## LiNa2CuSe2 in P-6m2, (0001) plane strained biaxially by -0.5%
SevenNet-l3i5 (machine-learned potential) results
average volume per atom: 20.2 A^3/atom

## Sn2Ge3C3 in P3m1
LAK results
average volume per atom: 17.7 A^3/atom

## MgZn2-type CaCd2
PBEsol results
average volume per atom: 24.1 A^3/atom

## hexagonal cadmium telluride in P63mc, (0001) plane strained biaxially by +1.6%
SevenNet-l3i5+D3(BJ) (machine-learned potential) results
average volume per atom: 35.4 A^3/atom
observed: unstrained CdTe (F-43m): volume = 34.01 Å³/atom (diffraction)